M'-TaYO₄ by HLE16 → theoretical largest gap near EF 4.068 eV, theoretical occupied-unoccupied gap 4.068 eV [lab value: band gap 5.1 eV (powder, absorption edge and luminescence excitation)]
monoclinic Al₂GaIn₄As₇ in Cm, neutral point defect Vac_As (site 4 of 7), calculated in a cell of 42 atoms by hybrid DFT (HSE06) (remark: doubtful) → theoretical largest gap near EF 1.071 eV, cell spin magnetic moment 0.250 Bohr magnetons, max. atomic spin moment ms 0.032 Bohr magnetons
In7P4AsSb2 in Cm by hybrid DFT (HSE06) → theoretical largest gap near EF 0.383 eV, theoretical occupied-unoccupied gap 0.383 eV
triclinic Ga₂MgSe₂Te₂ in P1, neutral point defect Vac_Ga (site 1 of 2), calculated in a cell of 35 atoms by r²SCAN+D4 → theoretical largest gap near EF 0.732 eV, theoretical occupied-unoccupied gap 0.732 eV
trigonal BiSnSe in P3m1, neutral point defect Vac_Bi (next to 3 Bi and 3 Se), calculated in a cell of 24 atoms by DFT (r2SCAN) → theoretical largest gap near EF 0.288 eV, theoretical occupied-unoccupied gap 0.000 eV
ullmannite-type BiIrTe, neutral point defect Vac_Ir, calculated in a cell of 48 atoms by DFT-PBEsol → theoretical largest gap near EF 0.229 eV, theoretical occupied-unoccupied gap 0.000 eV
monoclinic HfGe₃Si₂N₈ in C2/m, point defect C_N (next to 1 Ge, 1 Hf and 2 Si), site fraction 1/16 by hybrid DFT (HSE06) → theoretical largest gap near EF 1.273 eV, theoretical occupied-unoccupied gap 1.273 eV, cell spin magnetic moment 1 Bohr magnetons, max. atomic spin moment ms 0.380 Bohr magnetons
rhombohedral BaB₂GeO₆ in R3̄, point defect S_O, site fraction 1/24 by DFT (r2SCAN) → theoretical largest gap near EF 4.068 eV, theoretical occupied-unoccupied gap 4.068 eV
monoclinic ordered In₀.₆₂₅Al₀.₃₇₅P₀.₂₅As₀.₇₅ in Cm by mBEEF → theoretical largest gap near EF 0.988 eV, theoretical occupied-unoccupied gap 0.988 eV
monoclinic ordered SnPtS₃.₅Te₀.₅ in Cm, neutral point defect Pt_S (site 5 of 5), calculated in a cell of 24 atoms by hybrid DFT (HSE06) → theoretical largest gap near EF 1.318 eV, theoretical occupied-unoccupied gap 1.318 eV
orthorhombic ordered K₃OCl₀.₅Br₀.₅ in Cmmm, neutral point defect Heᵢ, calculated in a cell of 30 atoms by vdW-DF2 → theoretical largest gap near EF 0.879 eV, theoretical occupied-unoccupied gap 0.879 eV
monoclinic Sn₃O₄ in P2₁/c by GW (G0W0 from r²SCAN) → theoretical largest gap near EF 2.735 eV, theoretical occupied-unoccupied gap 2.735 eV [lab value: Sn3O4 (P21/c): band gap 2.61 eV (nanostructure, diffuse reflectance)]
K2LiAs in Cmcm, neutral As-on-Li antisite, 32-atom cell by hybrid DFT (HSE06) → theoretical largest gap near EF 0.902 eV, theoretical occupied-unoccupied gap 0.902 eV
orthorhombic CdPb₅S₃Se₃ in Pmm2 by hybrid DFT (HSE06) → theoretical largest gap near EF 0.715 eV, theoretical occupied-unoccupied gap 0.715 eV
chalcopyrite CdSiAs₂, point defect Ni_Si, site fraction 1/10 by DFT (LDA) → theoretical largest gap near EF 0.346 eV, theoretical occupied-unoccupied gap 0.000 eV [lab value: undoped CdSiAs2 (I-42d): band gap 1.52 eV]
rhombohedral TaSr₃LiO₆ in R3̄c by revM11 → theoretical largest gap near EF 10.74 eV, theoretical occupied-unoccupied gap 10.74 eV